DFT (r2SCAN) gives PbPd2Pr2 (P4/mbm) an interband part of Im ε(ω) at a photon energy of 3 eV of 16 and an interband part of Im ε(ω) at a photon energy of 5 eV of 6.9.
r2SCAN+rVV10 predicts that C14H12O5 (P-1) has a carbon 2p occupation number per atom of 2.6, a carbon 2p band centre (filled states only, valence band top at zero) of -5.16 eV, a hydrogen 1s occupation number per atom of 0.7, a hydrogen 1s band centre (filled states only, valence band top at zero) of -5.17 eV, an oxygen 2p occupation number per atom of 4.5 and an oxygen 2p band centre (filled states only, valence band top at zero) of -4.04 eV.
DFT (r2SCAN) predicts that Zn2Ni4Ca3 (C2/m) has a nearest-neighbour bond length d(Ni–Zn) of 2.39 Å and a nearest-neighbour bond length d(Ca–Ni) of 2.75 Å.
r2SCAN+rVV10 predicts that Bi2Sc3Se (C2/m) has an unscreened intraband plasma energy of 3.33 eV, a smallest principal Drude plasma energy ħω_p of 3.19 eV, a lowest volume plasmon energy Ep of 16.14 eV, a solar absorptance at zero transmittance of 57 %, a visible transmittance T_vis at a film thickness of 10 nm of 32 % and a width of the energy range where the principal components of Re ε differ in sign of 0.00 eV.
r2SCAN+rVV10 gives germanium(II) sulfide (P4/m) an electron effective mass in the ab plane of 0.72 m_e and an electron effective mass along the c axis of 0.65 m_e.
DFT (r2SCAN) predicts that FeRhIrGa (F-43m) has a Bader partial charge averaged over Fe sites of 0.82 e, a Bader partial charge averaged over Rh sites of -0.51 e, a Bader partial charge averaged over Ir sites of -1.01 e and a Bader partial charge averaged over Ga sites of 0.70 e.
DFT (r2SCAN) predicts that Cu3Pd7 (C2/m) has an average Bader volume per Pd atom of 15.2 Å³ and an average Bader volume per Cu atom of 11.2 Å³.
r2SCAN+rVV10 gives C16H22Br6F2N2Sn (P-1) a calculated E_gap of 2.48 eV. When it is measured, the optical gap is 2.58 eV.
DFT (r2SCAN) gives Bi3GaHf2 (P-4m2) a resistivity × MFP, worst axis of 44.6 ×10⁻¹⁶ Ω m².
r2SCAN+rVV10 shifted to the HSE06 gap predicts that KCaAsCl6 (P312) has a direct-transition absorption onset at α = 1 × 10⁴ cm⁻¹ of 4.50 eV, a calculated absorption onset relative to the band gap of 0.02 eV, a direct-transition absorption onset at α = 10 × 10⁴ cm⁻¹ of 4.57 eV, a 589 nm absorption coefficient due to k-conserving transitions of 0.00 per μm and an ideal solar cell efficiency for a 0.5 μm thick absorber with direct absorption only of 0.0 %.
DFT (r2SCAN) gives MnFeAl2 (I4/mmm) a Bader partial charge averaged over Mn sites of -0.35 e, a Bader partial charge averaged over Fe sites of -0.98 e and a Bader partial charge averaged over Al sites of 0.66 e.
DFT (r2SCAN) gives Pd2PtSb (P4/mmm) a Fermi-level DOS projected onto Pd 4d orbitals (per eV per Pd atom) of 0.63, a Fermi-level DOS projected onto Pt 5d orbitals (per eV per Pt atom) of 0.64, a Fermi-level DOS projected onto Sb 5s orbitals (per eV per Sb atom) of 0.093 and a Fermi-level DOS projected onto Sb 5p orbitals (per eV per Sb atom) of 0.86.